Q: What does PBE give for Ti (space group Im-3m) (at 1.5 GPa)?
A: The length of lattice vector a is 3.235 Å, the mass per unit volume is 4.696 g/cc, the mean nearest-neighbour (NN) spacing is 2.802 Å, the shortest bond length from Ti to its first coordination sphere is 2.802 Å, the maximum distance from Ti to its first-shell neighbors is 2.802 Å and the ΔV/V0 is -1.355 %.
In the lab, Ti (β, bcc, Im-3m) at ambient pressure shows a = 3.31 Å and a density of 4.35 g/cm³ (high-temperature phase).

Q: What does PBE give for Cs2MnSnTe4 (space group Fddd) (+1.2% uniaxial strain along [010])?
A: The length of lattice vector a is 6.794 Å, the b is 16.03 Å, the c lattice constant is 26.10 Å, the mass per unit volume is 4.438 g/cc, the mean nearest-neighbour (NN) spacing is 3.078 Å and the shortest bond length from Cs to its first coordination sphere is 3.987 Å.
In experiments on Cs2MnSnTe4 (Fddd), a = 6.819, b = 15.063, c = 25.967 Å (diffraction, on the paper's own axes).

Q: What does PBEsol give for YAg3Si2 (space group P6/mmm)?
A: The length of lattice vector a is 5.545 Å, the c lattice constant is 4.085 Å, the mass per unit volume is 7.153 g/cc and the mean nearest-neighbour (NN) spacing is 2.696 Å.

Task: estimate the r2SCAN result for Zr3Si5C4Ge4 (space group P3m1) (at 5 GPa).
Answer: length of lattice vector a 3.479 Å, c lattice constant 25.50 Å, mass per unit volume 4.675 g/cc, mean nearest-neighbour (NN) spacing 2.116 Å and avg. 1NN shell distance (Zr site) 2.125 Å

Q: What does PBE+U give for NiAsVO5 (space group C2/c)?
A: The length of lattice vector a is 7.836 Å, the b is 7.968 Å, the c lattice constant is 7.347 Å and the conventional unit cell angle β is 121.5 deg.

Task: estimate the PBEsol result for Cd3ZnSe4 (space group Cm).
Answer: length of lattice vector a 15.64 Å, b 4.215 Å, c lattice constant 7.319 Å, mass per unit volume 5.586 g/cc, mean nearest-neighbour (NN) spacing 2.541 Å and conventional unit cell angle β 117.7 deg

Q: What does PBEsol give for HfTi3O8 (space group C2/m) (-1% biaxial strain in the (100) plane)?
A: The length of lattice vector a is 9.389 Å, the b is 5.968 Å, the c lattice constant is 4.607 Å, the mass per unit volume is 5.790 g/cc, the mean nearest-neighbour (NN) spacing is 1.950 Å and the shortest bond length from Ti to its first coordination sphere is 1.930 Å.

Task: estimate the r2SCAN result for TaWAs2 (space group Pmm2) (-3.6% biaxial strain in the (100) plane).
Answer: length of lattice vector a 3.501 Å, b 3.267 Å, c lattice constant 5.640 Å, mass per unit volume 13.25 g/cc, mean nearest-neighbour (NN) spacing 2.531 Å and shortest bond length from W to its first coordination sphere 2.518 Å

Q: What does PBE give for Cr2F5 (space group C2/c) (-1.5% uniaxial strain along [010])?
A: The length of lattice vector a is 8.072 Å, the b is 7.404 Å, the c lattice constant is 7.221 Å, the mass per unit volume is 3.588 g/cc, the mean nearest-neighbour (NN) spacing is 1.935 Å and the shortest bond length from Cr to its first coordination sphere is 1.912 Å.
In experiments on Cr2F5 (C2/c), a = 7.773, b = 7.54, c = 7.44 Å (single crystal, 295 K, single-crystal diffraction, on the paper's own axes).

Task: estimate the PBEsol result for BaW6O18 (space group P6mm).
Answer: length of lattice vector a 7.416 Å, c lattice constant 7.622 Å, mass per unit volume 6.991 g/cc and mean nearest-neighbour (NN) spacing 1.943 Å

Task: estimate the r2SCAN result for HfZrMo2N4 (space group Pmm2) (-2% biaxial strain in the (001) plane).
Answer: length of lattice vector a 2.937 Å, b 5.455 Å, c lattice constant 5.273 Å, mass per unit volume 10.18 g/cc, mean nearest-neighbour (NN) spacing 2.188 Å and shortest bond length from N to its first coordination sphere 2.179 Å

Task: estimate the PBEsol result for Ga3AlN3P (space group Cm) (-1% uniaxial strain along [001]).
Answer: length of lattice vector a 12.30 Å, b 3.342 Å, c lattice constant 5.690 Å, mass per unit volume 4.907 g/cc, mean nearest-neighbour (NN) spacing 1.992 Å and shortest bond length from Al to its first coordination sphere 1.939 Å

Q: What does PBEsol give for Ga4As3Sb (space group Amm2)?
A: The length of lattice vector a is 4.086 Å, the b is 8.181 Å, the c lattice constant is 11.56 Å, the mass per unit volume is 5.376 g/cc and the mean nearest-neighbour (NN) spacing is 2.475 Å.

Task: estimate the PBE result for YCrB4 (space group Pbam).
Answer: length of lattice vector a 5.934 Å, b 11.47 Å and c lattice constant 3.441 Å
Experimentally, it has a = 5.937, b = 11.47, c = 3.461 Å (powder X-ray diffraction, on the paper's own axes).

Q: What does PBE give for CrZn2Te3 (space group Imm2) (at 1.5 GPa)?
A: The length of lattice vector a is 4.275 Å, the b is 13.05 Å, the c lattice constant is 6.218 Å, the mass per unit volume is 5.414 g/cc, the mean nearest-neighbour (NN) spacing is 2.650 Å and the shortest bond length from Te to its first coordination sphere is 2.644 Å.

Task: estimate the PBEsol result for Co2HfSi2 (space group I4/mmm) (+0.8% biaxial strain in the (001) plane).
Answer: length of lattice vector a 3.728 Å, c lattice constant 9.492 Å, mass per unit volume 8.875 g/cc, mean nearest-neighbour (NN) spacing 2.357 Å, shortest bond length from Hf to its first coordination sphere 2.878 Å and maximum distance from Hf to its first-shell neighbors 3.018 Å

Task: estimate the PBE result for NiCuAl2 (space group P4/mmm) (-4.5% biaxial strain in the (110) plane).
Answer: length of lattice vector a 2.897 Å, c lattice constant 5.707 Å, mass per unit volume 6.129 g/cc, mean nearest-neighbour (NN) spacing 2.414 Å, shortest bond length from Cu to its first coordination sphere 2.464 Å and maximum distance from Cu to its first-shell neighbors 2.897 Å

Q: What does PBE+U give for Cs2VO3 (space group Cmcm)?
A: The length of lattice vector a is 11.14 Å, the b is 7.784 Å and the c lattice constant is 5.612 Å.

Task: estimate the LDA result for Ni3Cu3Sn2 (space group Pmm2) (+1.2% biaxial strain in the (001) plane).
Answer: length of lattice vector a 4.245 Å, b 5.357 Å, c lattice constant 4.488 Å, mass per unit volume 9.829 g/cc, mean nearest-neighbour (NN) spacing 2.539 Å and shortest bond length from Ni to its first coordination sphere 2.551 Å

Q: What does PBE give for Al4N3P (space group Pm) (+1.5% biaxial strain in the (001) plane)?
A: The length of lattice vector a is 5.407 Å, the b is 3.349 Å, the c lattice constant is 5.732 Å, the mass per unit volume is 2.894 g/cc, the mean nearest-neighbour (NN) spacing is 1.972 Å and the shortest bond length from N to its first coordination sphere is 1.877 Å.

Q: What does r2SCAN give for RbAu3S2 (space group C2/m) (-2.25% uniaxial strain along [010])?
A: The length of lattice vector a is 19.86 Å, the b is 4.327 Å, the c lattice constant is 8.465 Å, the mass per unit volume is 7.421 g/cc, the mean nearest-neighbour (NN) spacing is 2.476 Å and the shortest bond length from S to its first coordination sphere is 2.297 Å.

Q: What does PBEsol give for InF3 (space group R-3c) (remark: doubtful)?
A: The length of lattice vector a is 5.345 Å and the c lattice constant is 14.56 Å.
In the lab, it shows a = 5.419, c = 14.43 Å (VF3 type).

Task: estimate the PBEsol result for Na2FeCdAs2 (space group P-4m2) (spins ferromagnetic).
Answer: length of lattice vector a 4.148 Å, c lattice constant 7.209 Å, mass per unit volume 4.875 g/cc and mean nearest-neighbour (NN) spacing 2.768 Å

Task: estimate the r2SCAN result for Zr4HfO10 (space group Immm) (at 12 GPa).
Answer: length of lattice vector a 3.544 Å, b 5.012 Å, c lattice constant 17.72 Å, mass per unit volume 7.422 g/cc, mean nearest-neighbour (NN) spacing 2.167 Å and shortest bond length from Zr to its first coordination sphere 2.171 Å

Q: What does PBEsol give for Au3In3N2Sb2 (space group P4mm) (at 0.5 GPa)?
A: The length of lattice vector a is 4.298 Å, the c lattice constant is 10.81 Å, the mass per unit volume is 10.03 g/cc, the mean nearest-neighbour (NN) spacing is 2.378 Å, the shortest bond length from Sb to its first coordination sphere is 3.028 Å and the maximum distance from Sb to its first-shell neighbors is 3.794 Å.

Q: What does r2SCAN give for Nb2RuCu (space group P4/mmm) (-2% uniaxial strain along [001])?
A: The length of lattice vector a is 3.033 Å, the c lattice constant is 6.694 Å, the mass per unit volume is 9.451 g/cc, the mean nearest-neighbour (NN) spacing is 2.720 Å, the shortest bond length from Cu to its first coordination sphere is 2.720 Å and the maximum distance from Cu to its first-shell neighbors is 3.033 Å.

Q: What does PBE+D3(BJ) give for TiSnS2Se2 (space group P2/m)?
A: The length of lattice vector a is 5.784 Å, the b is 3.558 Å, the c lattice constant is 6.396 Å, the mass per unit volume is 4.904 g/cc, the mean nearest-neighbour (NN) spacing is 2.509 Å and the conventional unit cell angle β is 91.17 deg.

Task: estimate the PBE+D3(BJ) result for Al8Te2Se5S (space group Pm) (+4.5% uniaxial strain along [100]).
Answer: length of lattice vector a 6.847 Å, b 3.763 Å, c lattice constant 16.39 Å, mass per unit volume 3.531 g/cc, mean nearest-neighbour (NN) spacing 2.477 Å and shortest bond length from Se to its first coordination sphere 2.463 Å

Task: estimate the PBE+D3(BJ) result for β-MoTe2 (-0.8% biaxial strain in the (001) plane).
Answer: length of lattice vector a 6.284 Å, b 3.442 Å, c lattice constant 13.38 Å, mass per unit volume 8.075 g/cc, mean nearest-neighbour (NN) spacing 2.727 Å and shortest bond length from Te to its first coordination sphere 2.700 Å
When MoTe2 (1T' monoclinic, P21/m) is measured, a = 6.328, b = 3.477 Å (300 K, monoclinic setting, neutron powder diffraction, on the paper's own axes). When unstrained MoTe2 (β, monoclinic, P21/m) is measured, the density is 7.67 g/cm³.

Task: estimate the PBEsol result for MnFeNi2 (space group Pmmm) (+2% biaxial strain in the (001) plane).
Answer: length of lattice vector a 2.532 Å, b 3.613 Å, c lattice constant 4.907 Å, mass per unit volume 8.438 g/cc, mean nearest-neighbour (NN) spacing 2.440 Å and shortest bond length from Mn to its first coordination sphere 2.453 Å

Q: What does PBE+U give for Ca4GdGe2Si (space group I4/mcm)?
A: The length of lattice vector a is 7.685 Å and the c lattice constant is 14.66 Å.

Task: estimate the PBEsol result for CuAu-ordered Ga2AsSb (space group P-4m2).
Answer: length of lattice vector a 4.167 Å, c lattice constant 5.897 Å, mass per unit volume 5.452 g/cc and mean nearest-neighbour (NN) spacing 2.524 Å